First-principles data

At the HSE06@PBE level, lithium calcium aluminium fluoride (LiCAF) (-0.75% (0001) biaxial strain) shows a calculated smallest direct gap of 10.26 eV. Experimentally, unstrained LiCaAlF6 (P-31c) has an optical gap of 11.07 eV (VUV absorption edge at 112 nm).

At the DFT (PBEsol) level, hexagonal ordered W0.5Mo0.5Co3 (P-6m2) shows a density of states within about 0.2 eV of the Fermi level of 0.901 states/eV per atom, a spin polarisation near the Fermi level of -1.59 % and a largest spin moment on one atom of 0.246 μB.

According to DFT (PBEsol), monoclinic PtCu2 (C2/m) has a volume of 13 Å³/atom.

According to DFT (PBE), hexagonal WMoS2Se2 (P-6m2) (+0.5% strain applied along the [1-100] axis) has a calculated band gap of 0.6 eV. As measured, WMoS2Se2 (alloy, P63/mmc) has an optical gap of 1.74 eV (nanostructure, UV-Vis absorbance).

At the SevenNet-l3i5 (machine-learned potential) level, cubic potassium hexabromoselenate(IV) (Fm-3m) (+0.75% (001) biaxial strain) shows an energy relative to the unstrained cell of 0.149 meV/atom and a mean in-plane stress, positive in tension of 0.092 GPa.

At the r2SCAN meta-GGA level, monoclinic ordered Sn0.875Si0.125 (Cm) shows a lattice constant a of 16.85 Å, a lattice constant b of 4.527 Å, a lattice constant c of 7.847 Å, a density of 5.380 g/cm³, a mean distance to the nearest neighbour of 2.728 Å and a β of the conventional cell of 117.6 °.

According to DFT (PBE), CsCl-type BeTi has a volume of 13 Å³/atom.

At the DFT (PBEsol) level, tetragonal PbRu2ZrO6 (P4/mmm) (remark: doubtful) shows a density of states at the Fermi level of 0.661 states/eV per atom.

At the r2SCAN meta-GGA level, Ag3AsS3 (C2/c) shows a mean electron mass of 0.97 m_e.

According to PBE+U, orthorhombic NaNiNO4 (Pnma) has a net moment of 0.3 μB/atom.

At the CHGNet 0.3.0 (machine-learned potential) level, cubic strontium titanium trioxide (strained +2.25% in shear between [110] and [001]) (remark: without LO-TO splitting) shows a top optical phonon of 484 cm-1. When unstrained SrTiO3 (cubic perovskite, Pm-3m) is measured, the highest zone-centre phonon is 544 cm⁻¹ (single crystal, 300 K, infrared ellipsometry).

According to PW91, ScInN2 (P4/mmm) has a bulk modulus of 181 GPa.

According to revPBE+D3, SiO2 (Ima2) (+1.5% biaxial strain in the (001) plane, other dimensions held) (remark: doubtful: it relaxed to a cell whose proportions differ from the given one's by over 8%) has a hole mass (harmonic mean over directions) of 3.247 m_e, an energy relative to the unstrained cell of 3.656 meV/atom and a mean in-plane stress, positive in tension of 2.300 GPa.

At the DFT (PBEsol) level, a sheet of ordered GaTe0.5Se0.5 (-0.5% equibiaxial in-plane strain) (remark: doubtful) shows an ionization energy of 5.3 eV.

At the DFT (PBE) level, rhombohedral ordered PbTe0.5S0.5 (R-3m) shows a volume of 31 Å³/atom.

According to DFT-LDA, tetragonal ZnSnO2 (I4mm) has a mean electron mass of 0.24 m_e.

According to DFT (PBE), rutile MoO2 (P42/mnm) (+2.4% uniaxial strain along [001]) has a largest spin moment on one atom of 1.142 μB, an energy relative to the unstrained cell of 6.751 meV/atom and a uniaxial stress, positive in tension of 8.097 GPa.

At the HSE06@PBE level, orthorhombic InLiTe (Pnma) shows a calculated smallest direct gap of 1.286 eV.

According to DFT (PBE), Au4N3Br2Cl (C2) (-1.5% uniaxial strain along [100]) has a volume of 21 Å³/atom.

At the DFT-LDA level, monoclinic Co3Ni2 (C2/m) shows a density of states within about 0.2 eV of the Fermi level of 1.008 states/eV per atom, a spin polarisation near the Fermi level of -67.02 % and a largest spin moment on one atom of 1.620 μB.

At the PBE+U level, cubic CdNi2O4 (Fd-3m) (ferromagnetic) shows a density of states within about 0.4 eV of the Fermi level of 0.455 states/eV per atom, a spin polarisation near the Fermi level of 99.75 % and a largest spin moment on one atom of 1.366 μB.

According to PET-OMAD-S (machine-learned potential), hexagonal W6ZnSiSe6 (P-6) has a volume of 18 Å³/atom.

According to DFT (PBEsol), monoclinic Pb3CdSe4 (C2/m) (+3% (100) biaxial strain) has a hole mass (harmonic mean over directions) of 0.244 m_e, an energy relative to the unstrained cell of 9.895 meV/atom and a mean in-plane stress, positive in tension of 1.963 GPa.

According to PBE+D3, trigonal beryllium dichloride (P-3m1) has an energy relative to the Ibam structure of 259.2 meV/atom.

At the PET-MAD-S 1.6 (machine-learned potential) level, rhombohedral ordered Al1.5Ga0.5O3 (R3) shows a volume of 9 Å³/atom.

According to PET-MAD-S 1.6 (machine-learned potential), β-Sn3N4 (P63/m) has a volume of 17 Å³/atom.

At the DFT (PBE) level, gamma′-tetrairon mononitride (Pm-3m) (ferromagnetic) shows a density of states within about 0.4 eV of the Fermi level of 0.963 states/eV per atom, a spin polarisation near the Fermi level of -52.18 % and a largest spin moment on one atom of 2.734 μB. Experiment gives Fe4N (Pm-3m) an ordered moment of 2 μB (for Fe, face-centre site next to N, approximate).

According to DFT (PBE), trirutile lithium hexafluorotitanate (-0.5% strain applied along the [100] axis) has a volume of 11 Å³/atom. As measured, unstrained Li2TiF6 (P42/mnm) has a volume of 10.64 Å³/atom (diffraction).

At the RPBE level, diamond-cubic germanium (Fd-3m) shows a calculated band gap of 0.0 eV.

According to DFT (PBEsol), trigonal TiZr2N3 (P-3m1) has a volume of 11 Å³/atom.

At the DFT (PBE) level, tetragonal Sr2TiMnO6 (P4/mmm) (+1.6% biaxial strain parallel to (001), zero out-of-plane strain) (remark: not the ground state) shows a net moment of 0.3 μB/atom.

According to DFT (PBE), ZrTiO4 (Pnc2) has a volume of 12 Å³/atom.